Calculated properties

1. Pd$_8$PtFe$_2$Mn (Pmm2): r²SCAN magnetic moment per atom 1.15 μB/atom
2. double perovskite MoCoBa$_2$O$_6$, at a pressure of 10 GPa: PBEsol magnetic moment per atom 0.30 μB/atom
3. Mn$_3$NiLi$_2$O$_8$ (R$\bar{3}$m): LDA+U (remark: not the ground state) magnetic moment per atom 0.79 μB/atom; vs measured: LiNi0.5Mn1.5O4 (cation-ordered cubic spinel, P4332): saturation moment per atom 0.4571 μB (powder, 2 K, VSM magnetization isotherm)
4. FeMnAs (P$\bar{6}$2m): AM05 magnetic moment per atom 1.48 μB/atom
5. EuAuHg2In3 (Pmmn): PBE+U magnetic moment per atom 1.02 μB/atom
6. TiCrN$_2$ (P4/mmm), using the CrZrN$_2$ cell parameters: PBEsol magnetic moment per atom 0.68 μB/atom
7. Mn3Ni3Sn2 (Amm2), +2.4% biaxial strain in the (001) plane: PBEsol magnetic moment per atom 0.97 μB/atom; vs measured: unstrained Ni1.5Mn1.5Sn (alloy, Fm-3m): saturation moment per atom 1 μB (3 K, SQUID M(H) extrapolated from 7 T to zero field)
8. NiPd (R$\bar{3}$m), using the CoNi cell parameters: PBEsol magnetic moment per atom 0.47 μB/atom
9. MnCrTe$_2$ (P4/mmm): PBE magnetic moment per atom 2.16 μB/atom
10. CoRu$_3$ (Imm2), -3% uniaxial strain parallel to [010]: PBEsol magnetic moment per atom 0.18 μB/atom
11. Os$_2$GdB$_2$ (Fddd): PBE+U magnetic moment per atom 1.40 μB/atom
12. Ga$_6$Fe$_6$Hf (Immm), (001) in-plane biaxial strain of +1.5%: LDA magnetic moment per atom 0.73 μB/atom
13. CoFe (Cmm2), +4.5% biaxial strain in the (010) plane, other dimensions held: WC magnetic moment per atom 2.21 μB/atom; vs measured: unstrained CoFe (phase not stated): saturation moment per atom 2.4 μB (293 K)
14. Al$_2$Ni$_3$Mn (P4/mmm), -2.25% strain along [100], no Poisson relaxation: r²SCAN magnetic moment per atom 0.76 μB/atom
15. PrHg2 (P6/mmm): PBE (remark: not the ground state) magnetic moment per atom 0.90 μB/atom
16. LiPd$_2$Mn (Fm$\bar{3}$m), using the MnPd$_2$Sb cell parameters: PBEsol magnetic moment per atom 1.16 μB/atom
17. Ru$_2$PbBaO$_6$ (P4/nbm): PBEsol magnetic moment per atom 0.28 μB/atom
18. orthorhombic CrLuO$_3$, at a pressure of 9 GPa: PBEsol (remark: not the ground state) magnetic moment per atom 0.60 μB/atom
19. CuZnFe4O8 (R3m): r²SCAN magnetic moment per atom 0.79 μB/atom; vs measured: Cu0.5Zn0.5Fe2O4 (alloy, Fd-3m): saturation moment per atom 0.671 μB
20. MgMnZn8O10 (P3m1): PBE+U magnetic moment per atom 0.25 μB/atom
21. FeMgF$_4$ (Cmmm), -1.5% uniaxial strain parallel to [001]: B3LYP magnetic moment per atom 0.67 μB/atom
22. VSe$_2$, isolated sheet: r²SCAN (remark: doubtful) magnetic moment per atom 0.36 μB/atom
23. Fe$_2$BiTiO$_6$ (R3): LAK magnetic moment per atom 0.00 μB/atom
24. CrMn$_2$Sr$_5$O$_{10}$ (I4/mmm): PBE+U magnetic moment per atom 0.16 μB/atom
25. Li3Cr2MnO6 (P-1): r²SCAN magnetic moment per atom 0.00 μB/atom
26. Sn$_3$CuO$_4$ (P4/mmm): PBE magnetic moment per atom 0.09 μB/atom
27. MnTe (Fm$\bar{3}$m), (111) in-plane biaxial strain of +1%: PBE (remark: not the ground state) magnetic moment per atom 2.14 μB/atom
28. V$_3$TiO$_8$ (C2/m), shear strain of +1.5% between the [100] and [010] directions: MS2 magnetic moment per atom 0.25 μB/atom
29. VTi$_3$ZrN$_5$ (I4mm): HSE06 magnetic moment per atom 0.15 μB/atom
30. OsMnSr$_2$O$_6$ (P4/mmm): PBE magnetic moment per atom 0.27 μB/atom
31. Mn2CuAuIn8 (P422): PW91 magnetic moment per atom 0.02 μB/atom
32. CoCdMgO$_3$ (P3m1): PW91 magnetic moment per atom 0.51 μB/atom